Simulation summary

In the lab, unstrained Cu2ZnSnS4 (I-4) shows a volume of 20.02 Å³/atom (293 K, diffraction). PBEsol+D3(BJ) gives Cu2ZnSnS4 [Ama2] (+2.4% uniaxial strain along [100]) a cell volume per atom of 19.1 Å^3/atom.
MACE-MPA-0 (machine-learned potential) gives ordered Hg0.4Cd0.6Se0.6Te0.4 [Cm, monoclinic] a G_Hill of 13.18 GPa, a Young's modulus (Voigt–Reuss–Hill average) of 35.26 GPa, a Poisson's ratio (Hill) of 0.338, a longitudinal wave speed c_L in a polycrystal of 2.948 km s⁻¹, a speed of sound (shear waves, polycrystal) of 1.458 km s⁻¹ and a Debye temperature from elastic wave velocities of 152.0 K.
PBEsol predicts that Ru3Te2 [R32, rhombohedral] (remark: without LO-TO splitting) has an ω_max(Γ) of 217 1/cm.
PET-OMat-S (machine-learned potential) gives Zn4Ag5Nb [P4/mmm, tetragonal] a cell volume per atom of 16.5 Å^3/atom.
HSE06 gives Mg2Fe3In [R-3m] a calculated E_g of 0.00 eV.
SevenNet-0 (machine-learned potential) predicts that Ni2TaB4 [Immm, orthorhombic] has a G_Hill of 58.72 GPa, a Young's modulus (Voigt–Reuss–Hill average) of 163.1 GPa, a Poisson's ratio (Hill) of 0.389, a longitudinal wave speed c_L in a polycrystal of 5.944 km s⁻¹, a speed of sound (shear waves, polycrystal) of 2.534 km s⁻¹ and a Debye temperature from elastic wave velocities of 412.1 K.
In experiments on TiO2 (TiO2(B)), the band gap is 3.0 eV (n-type). TASK predicts that TiO2 [P6_3/mmc, hexagonal] has a calculated E_g of 4.24 eV.
LDA predicts that ZnSnPb5Se7 [R3m, rhombohedral] (-1% [0001] uniaxial strain) has a calculated E_g of 0.33 eV.
r2SCAN+D3(BJ) gives PtSn2Nb2S10 [P-3m1] (at 2 GPa) a volume change of -4.763 %.
MACE-MPA-0 (machine-learned potential) predicts that Cu5Co [P4/mmm, tetragonal] has a G_Hill of 52.09 GPa, a Young's modulus (Voigt–Reuss–Hill average) of 138.8 GPa, an elastic stiffness c11 of 238.5 GPa, an elastic stiffness c12 of 60.84 GPa, an elastic stiffness c13 of 115.6 GPa and an elastic stiffness c33 of 180.5 GPa.
r2SCAN predicts that Sc6SnGeTe4 [C2/m] has a ΔH_f of -1.18 eV per atom.
SCAN gives PbZn2Au [P4/mmm, tetragonal] (lattice fixed to that of AuZn2Ga) a calculated E_g of 0.00 eV.
r2SCAN gives Fe2Pd4SeS3 [Cm] an a of 11.62 Å, a lattice constant b of 5.020 Å, a lattice parameter c of 5.763 Å, a calculated density of 8.056 g/cm³, an avg. NN distance r_NN of 2.263 Å and a ∠(a, c) of the conventional cell of 119.1 deg.
vdW-DF3-opt1 predicts that TaMoSi2C4 [P3m1] has a ΔH_f of 0.07 eV per atom.
MS1 gives CuMnYP2 [I-4m2, tetragonal] (remark: not the ground state) a density of states N(E) averaged over approximately E_F ± 0.2 eV of 0.346 states/eV per atom, a spin polarisation of the electronic states near the Fermi level of -23.62 % and a maximum site-projected spin moment of 1.913 μ_B.
PBEsol+U gives AgAuLa [I4mm, tetragonal] (lattice fixed to that of HfAuAg) a calculated E_g of 0.00 eV.
TM gives Zr3Sr4O10 [I4/mmm, tetragonal] (+3% [100] uniaxial strain) an electron band mass of 0.54 mₑ.
PBEsol gives SnAuCu6 [P-6m2, hexagonal] a lowest ω_opt(Γ) (< 0 if imaginary) of 74.14 1/cm.
r2SCAN predicts that ordered Ta0.5Nb0.5Zn2Tl [P4/mmm, tetragonal] ((110) plane strained biaxially by -1%) has an a of 4.117 Å, a lattice parameter c of 15.93 Å, a calculated density of 11.62 g/cm³, an avg. NN distance r_NN of 2.859 Å, a shortest center-to-vertex distance in the Ta coordination polyhedron of 2.855 Å and a distance from tantalum to the furthest atom in its first coordination sphere of 2.936 Å.
PBEsol gives PbGe2SeTe2 [I4/mmm] a bulk modulus B_0 of 54 GPa.
PBEsol+U gives VNi2PO7 [Cm, monoclinic] (up-up-down magnetic order) a maximum site-projected spin moment of 1.667 μ_B and a total energy relative to the ferromagnetically initialised calculation of 0.001 meV per Ni atom.
N12 gives TiZr3Se [Pm-3m, cubic] a lowest ω_opt(Γ) (< 0 if imaginary) of -50.38 1/cm.
SCAN+rVV10 gives GaZnAgIr [F-43m, cubic] a calculated E_g of 0.00 eV.
PBEsol gives Ga2IrZr5 [I4/mmm, tetragonal] a cell volume per atom of 18.6 Å^3/atom.